Computed values

Compound	Space group	Case	Method	Remark	Result	experimental value
CdZnSe2	R3m	neutral Se vacancy (next to 3 Cd and 1 Zn), under +2% of biaxial strain in the (0001) plane ({111} on the underlying cubic axes), 28-atom cell, from the pure elements	PET-OMat-S (machine-learned potential)	-	E_form 2.06 eV	-
Mg5ZnO6 (100)	#12	19.0-Å-thick slab	MACE-MPA-0 (machine-learned potential)	-	surface energy 0.70 J m-2	-
Sn3Si4Ge7	#160	-	GGA-PBE	-	theoretical E_gap (HOMO-LUMO) 0.000 eV	-
alpha-quartz silica (0001)	#154	7.3-Å-thick slab	GGA-PBE	-	ionization potential (IP) 8.23 eV	SiO2 (amorphous): ionisation energy 9.4 eV
germanium monosulfide (11-20)	#160	3.8-Å-thick slab	GGA-PBE	-	ionization potential (IP) 5.11 eV	GeS (orthorhombic layered, Pnma): ionisation energy 5.74 eV (XPS)
SnGe3SSe3	#6	gallium replacing germanium (next to 1 S and 2 Se), substituted fraction x = 1/12	r²SCAN+rVV10	-	energy of substitution 0.06 eV	-
phenacite-type germanium nitride	-	aluminum replacing germanium, substituted fraction x = 1/12	PBEsol+D3(BJ)	doubtful: it includes the strain energy of another functional's geometry	energy of substitution -1.29 eV	-
RuIr	C2/m	(100) surface, 17.5 Å film	r²SCAN	doubtful: it includes the strain energy of another functional's geometry	surface energy 2.59 J m-2	-
Si2CGe (11-20)	#160	5.0-Å-thick slab	PET-OMAD-S (machine-learned potential)	doubtful: the cells may differ in a second way, such as a distortion that only some of them made, so their differences needn't come from the stated change	surface energy 0.89 J m-2	-
germania	#65	+0.75% biaxial strain in the (110) plane	GGA-PBE	-	lattice constant a 6.332 angstrom; lattice parameter b 6.396 angstrom; c lattice constant 2.928 angstrom	-
aluminium chloride	#12	neutral chlorine vacancy (site 2 of 2), +2.4% biaxial strain in the (001) plane, 32-atom supercell	r²SCAN+rVV10	-	net spin magnetic moment per cell 1 μ_B; largest atomic spin magnetic moment 0.093 μ_B	-
InGaS3	#161	-	PET-OMat-S (machine-learned potential)	-	compression modulus 67 GPa	-